Computed values

tetragonal LaTi2InC (space group P4/mmm); DFT-r2SCAN; volume per atom 20 Å³ per atom
In3AlAs2Sb2 (space group Cmm2), +1% uniaxial strain along [010]; DFT-PBEsol; elastic strain energy 0.617 meV/atom; stress along the uniaxial loading direction (positive for tension) 0.671 GPa
trigonal ZrGeC2 (space group P3m1); DFT-r2SCAN; volume per atom 14 Å³ per atom
hexagonal Pd3Cu2In (space group P-6m2); mBEEF; density of states N(E) averaged over approximately EF ± 0.2 eV 0.934 states/eV per atom
β-Nb2N (space group P-31m); DFT-PBEsol; ρ 8.384 g/cc; average nearest-neighbor distance 2.146 Å; lattice constant a 5.263 Å; c-axis length 4.950 Å; average Nb-site bond length (3 nearest neighbors) 2.148 Å [lab value: a = 5.267, c = 4.987 Å; Nb2N (β, hexagonal, L'3 type, P63/mmc): density = 8.33 g/cm³ (directly measured density)]
LaInO3 (space group P63/mmc), -1% uniaxial strain along [11-20]; DFT-HSE06; computed band gap 3.7 eV
tetragonal Ca4GaP (space group P4/mmm); PET-MAD-S 1.6 (machine-learned potential); heat of formation -0.7 eV/atom
monoclinic YNbO4 (space group P2/c); r2SCAN+D3(BJ); static dielectric constant 16
tetragonal Nb4VRu (space group P4/mmm); DFT-r2SCAN; lattice constant a 3.199 Å; c-axis length 9.657 Å; ρ 8.797 g/cc; average nearest-neighbor distance 2.749 Å
orthorhombic MoCu2 (space group Cmcm), using the TiCu2 cell parameters; r2SCAN+SOC; density of states N(E) averaged over approximately EF ± 0.4 eV 0.788 states/eV per atom
tetragonal Ta4Nb3 (space group I4/mmm); optB88-vdW; computed band gap 0.0 eV
tetragonal Ga5P3Sb2 (space group I-4m2); DFT-HSE06; computed direct gap Eg,dir 1.236 eV